Simulation summary

Formula, Symmetry, System, Functional, Theoretical min. direct gap [eV], lab value
roquesite (CuInS2), -, "(110)-oriented surface, t_film = 3.9 Å", HSE03, 2.250, bulk CuInS2 (I-42d): band gap = 1.55 eV (bulk)
YSc2N3(001), "Cmcm, orthorhombic", t_film = 4.7 Å, B3LYP, 2.149, -
rutile-type ZrO2(001), -, t_film = 8.2 Å, HSE06@PBE, 5.015, "bulk ZrO2 (monoclinic, P21/c): smallest direct gap = 5.3 eV (electron energy loss spectroscopy)"
romarchite (SnO), -, "isolated sheet, 3-layer", DFT-LDA, 1.848, bulk SnO (P4/nmm): smallest direct gap = 2.5 eV
Ga5AlN6(10-10), "P31m, trigonal", t_film = 9.6 Å, HSE06@PBE, 3.151, -
anatase TiO2, I41/amd, -, HSE06 hybrid DFT, 3.994, smallest direct gap = 3.5 eV (anatase)
beta-cristobalite SiO2, I-42d, -, r2SCAN+D4, 6.523, "SiO2 (P42/mnm): optical gap = 8.75 eV (single crystal, 290 K, optical absorption threshold)"
ScAlO3(11-20), "R3c, rhombohedral", t_film = 10.1 Å, DFT (PBEsol), 3.909, -
B8 MgTe(10-10), -, t_film = 18.1 Å, HSE06 hybrid DFT, 2.081, bulk MgTe (F-43m): band gap = 3.5 eV (quoted in the Experimental column of Table 1)
ordered W0.5Mo0.5S1.25Se0.75, "Cm, monoclinic", -, PBE+D3(BJ), 1.446, -
K5Sr2As3, "I4/mmm, tetragonal", -, HSE06@PBE, 0.914, -
Ag3In2BiO6(010), "C2/m, monoclinic", t_film = 10.2 Å, vdW-DF-cx, 1.704, -